Calculated properties

| formula | space group | case | method | remark | result | expt. |
|---|---|---|---|---|---|---|
| orthorhombic Pd3Zn5(110) surface | Cmmm | terminated by half a layer of Zn over Pd | DFT (r2SCAN) | - | surface energy σ 1.4 J m-2 | - |
| hexagonal Mn3Sn | P63/mmc | dilute Ga solute | DFT (r2SCAN) | it replaces Sn; with a chemical potential of -0.16 eV for the replaced atom | impurity solution energy relative to its pure element -0.36 eV | - |
| CaMgPb | Pnma | (001) surface, ending in Ca over Pb | DFT (r2SCAN) | - | outward relaxation of surface Ca atoms relative to the slab center -0.15 Å | - |
| monoclinic strontium thiocyanate | C2/c | interstitial H, under the most favorable growth conditions for the defect | r2SCAN with HSE06 band edges | - | defect formation energy E^f for a mid-gap Fermi level 2.04 eV | - |
| tetragonal BZO(001) surface | I4/mcm | terminated by BaO over ZrO2 and, on the other side, terminated by ZrO2 over BaO | DFT (r2SCAN) | - | average surface energy of the two slab faces 1.17 J m-2; filled surface-state level above Ev 0.76 eV; mean direction-averaged surface stress (tensile positive) 1.9 N/m | - |
| BiCmCl6 | C2 | - | r2SCAN+rVV10 | - | enthalpy of formation -1.9 eV/atom | - |
| cubic YRh2(111) surface | Fd-3m | terminated by half a layer of Rh over Y | DFT (r2SCAN) | - | direction-averaged surface stress (tensile positive) 2.8 N/m | - |
| tetragonal copper iron tin sulfide | P-42m | - | DFT (r2SCAN) | - | enthalpy of formation -0.5 eV/atom | Cu2FeSnS4 (I-42m): formation enthalpy -417.3 kJ/mol (298.15 K, calorimetry of reaction from binary sulfides) |
| KSrPO4 | Pnma | (001) surface, ending in Sr over 2 O | DFT (r2SCAN) | - | outward relaxation of surface Sr atoms relative to the slab center -0.30 Å | - |
| scheelite-type lutetium vanadate | I41/a | self-localized hole | DFT (r2SCAN) | - | polaron stabilization energy 0.23 eV; level position above the VBM 0.92 eV; energy cost of the lattice distortion 0.69 eV; hopping barrier 0.04 eV | - |
| monoclinic calcium monoaluminate | P21/m | Al-site Si, 2e (0.84, 0.25, 0.89) | r2SCAN with HSE06 band edges | further charges may be stable | number of unpaired spins in charge state +1 0.00; number of unpaired spins in charge state 0 1 | - |
| trigonal SrSnTeO6 | P312 | O-site F | r2SCAN with HSE06 band edges | - | zero-phonon line for hole capture in charge state 0 3.48 eV; E_rel (h⁺ capture at q = 0) 1.68 eV; average phonon energy for hole capture in charge state 0 55 meV; Huang–Rhys factor (lower bound) for hole capture in the 0 charge state 30.4; classical barrier ΔEb for non-radiative hole capture in the 0 charge state 0.48 eV; peak emission energy Eem for hole capture at charge 0 (if radiative) 1.80 eV | - |
| CaIn2F8 | C2/m | Sn on In's site, in the growth that favours it most | r2SCAN with HSE06 band edges | - | defect formation energy E^f for a mid-gap Fermi level -1.06 eV | - |
| tetragonal Sr2Ir4AlSi3(100) surface | P-4m2 | terminated by SrIr2Si2 over SrIr2AlSi and, on the other side, terminated by SrIr2AlSi over SrIr2Si2 | DFT (r2SCAN) | - | average surface energy of the two slab faces 1.45 J m-2; mean direction-averaged surface stress (tensile positive) 2.1 N/m | - |
| AgMgVO4 | Pnma | Tb on Ag's site, in equilibrium with the phases into which the crystal would decompose | r2SCAN with HSE06 band edges | further charges may be stable | defect formation energy E^f for a mid-gap Fermi level 2.72 eV | - |
| stillwellite-type barium borophosphate | - | O-site C, multiplicity 6, Wyckoff letter c, fractional position 0.14, 0.32, 0.96 | r2SCAN with HSE06 band edges | - | double donor level (2+/+) above Ev 1.63 eV; double donor level (2+/+) below Ec 5.90 eV; double acceptor level (-/2-) above Ev 4.93 eV; double acceptor level (-/2-) below Ec 2.60 eV | - |
| mangangordonite (MnAl2(PO4)2(OH)2·8H2O) | - | (10-3) facet, terminated by 2 O over O2H6, from the bulk band edges | r2SCAN+U | - | conduction band minimum below the vacuum level 2.0 eV | - |
| Hf6NiGa2 | P-62m | neutral Ni vacancy, Ni-rich | DFT (r2SCAN) | - | formation energy before geometry optimization 2.20 eV; change in total magnetic moment 0.0 Bohr magnetons | - |
| 4H-SiC | P63mc | O on C's site next to Si on C's site | hybrid DFT (HSE06) | - | pairing energy for (O(C)-Si(C))[2+] from O(C)[2+] + Si(C)[0] (> 0 is attractive) 0.11 eV; pairing energy for (O(C)-Si(C))[0] from O(C)[0] + Si(C)[0] (> 0 is attractive) 1.42 eV | - |
| cubic InAl3P4 | P-43m | Al self-interstitial, under the most favorable growth conditions for the defect | r2SCAN with HSE06 band edges | further charges may be stable | defect formation energy E^f for a mid-gap Fermi level 3.29 eV | - |
| rubidium iodide | - | Vac(Rb) migration, rock-salt, q=-1 | CCSD(T) embedded in RPA+ | - | migration barrier for a nearest-neighbor hop of 5.23 Å 0.63 eV | - |
| triclinic AuSnF6(212) surface | P-1 | terminated by F over 2 F, from the bulk band edges | hybrid DFT (HSE06) | - | ionization potential (IP) 9.6 eV | - |
| Sr3CaRhO6 | R-3c | (11-20) surface, ending in 2 Sr over 2 O, from the bulk band edges | DFT (r2SCAN) | - | conduction band minimum below the vacuum level 2.7 eV | - |
| germanium | - | Ni(i) diffusion, diamond-cubic, q=0 | DFT (r2SCAN) | - | 3D migration barrier 0.33 eV | - |